[PBE] ordered Mg0.5Zn0.5Se [P3m1, #156], +0.75% uniaxial strain along [11-20]: volume = 25.3 Å³/atom
[r2SCAN+rVV10] ordered SnS1.5Se0.5 [Cm, #8]: volume = 23.9 Å³/atom
[GFN1-xTB (tight binding)] Pb4SnTe5 (lead tin telluride) [C2/m, #12], +0.5% biaxial strain in the (100) plane: volume = 29.1 Å³/atom
[PBE] Hf2CrN3 (hafnium chromium nitride) [I4/mmm, #139]: volume = 11.0 Å³/atom
[PBE] CoGeSe7Tb3 [P63, #173]: volume = 23.5 Å³/atom
[PET-OMat-S+D3(BJ) (machine-learned potential)] ordered MoS1.5Se0.5 [P21/m, #11], -1.2% biaxial strain in the (001) plane: volume = 17.7 Å³/atom
[PBEsol] F5InOP [C2/m, #12]: volume = 14.1 Å³/atom
[MACE-MPA-0 (machine-learned potential)] FeCoO2 [P3m1]: volume = 10.6 Å³/atom
[MACE-MPA-0 (machine-learned potential)] C2SiV [P63mc, #186]: volume = 11.1 Å³/atom
[PBE] intermetallic Cu4SnIn [F-43m, #216], at 8 GPa: volume = 14.7 Å³/atom
[PBEsol] fcc cobalt monohydride: volume = 6.1 Å³/atom
[r2SCAN+D3(BJ)] ordered Mg0.25Zn0.75S [P3m1, #156], -1.5% biaxial strain in the (0001) plane: volume = 19.6 Å³/atom
[SevenNet-l3i5 (machine-learned potential)] HfWTi2Si4 (hafnium tungsten titanium silicide) [Pm, #6], +1% biaxial strain in the (010) plane: volume = 15.4 Å³/atom
[SevenNet-0 (machine-learned potential)] NaAlTe2 (sodium aluminum telluride) [P3m1, #156]: volume = 35.5 Å³/atom
[PBE] Cd3SSe2 [Cm, #8]: volume = 28.6 Å³/atom
[PBEsol] ZnTe (zinc telluride) [P63mc, #186], at 4 GPa: volume = 26.1 Å³/atom [observed: ZnTe (F-43m) at ambient pressure: volume 28.22 Å³/atom (diffraction)]
[PBEsol] NaLi2Te3 [P-62m]: volume = 27.2 Å³/atom
[PBEsol] N8Si3Zr3 [R3, #146]: volume = 11.7 Å³/atom
[r2SCAN] CdInGaTe4 (cadmium indium gallium telluride) [P222, #16]: volume = 34.6 Å³/atom
[MACE-MPA-0 (machine-learned potential)] MnO2 (manganese(IV) oxide) [P42nm, #102], at 8 GPa: volume = 9.3 Å³/atom [observed: MnO2 (P42/mnm) at ambient pressure: volume 9.26 Å³/atom (diffraction)]
[PBE] ordered Zr0.75Ti0.25Ga0.25Al0.75 [Pm, #6]: volume = 18.5 Å³/atom
[GFN1-xTB (tight binding)] white tin (elemental tin), +2% biaxial strain in the (001) plane: volume = 23.0 Å³/atom [observed: unstrained Sn (I41/amd): volume 27.06 Å³/atom (298 K, diffraction)]
[SevenNet-l3i5 (machine-learned potential)] BaPt2Te3 (barium platinum telluride) [P41212, #92]: volume = 32.8 Å³/atom
[Stillinger-Weber (force field)] ordered ZnS0.5Te0.5 [R3m, #160], +0.75% uniaxial strain along [0001]: volume = 24.4 Å³/atom
[PET-OMAD-S (machine-learned potential)] ordered GaAs0.625Sb0.375 [Cm, #8]: volume = 24.8 Å³/atom
[PBEsol] intermetallic MnFePd6 [P4/mmm, #123]: volume = 14.1 Å³/atom
[MACE-MPA-0 (machine-learned potential)] O8Si3Ti [I-42d, #122], I-4 order: volume = 18.8 Å³/atom
[PBE+D3(BJ)] monoclinic InSe [C2/m]: volume = 25.9 Å³/atom
[LDA] intermetallic Ti2Ru4PtAl3 [R3m, #160], -1.5% uniaxial strain along [0001]: volume = 13.4 Å³/atom
[GFN1-xTB (tight binding)] InAs (indium monoarsenide), +2% uniaxial strain along [111]: volume = 28.3 Å³/atom [observed: unstrained InAs (F-43m): volume 27.79 Å³/atom (diffraction)]
[optB88-vdW] STaTe [R3m, #160]: volume = 23.7 Å³/atom
[PET-OMat-S (machine-learned potential)] MoSeO4 [P2/m], at 7.5 GPa: volume = 11.5 Å³/atom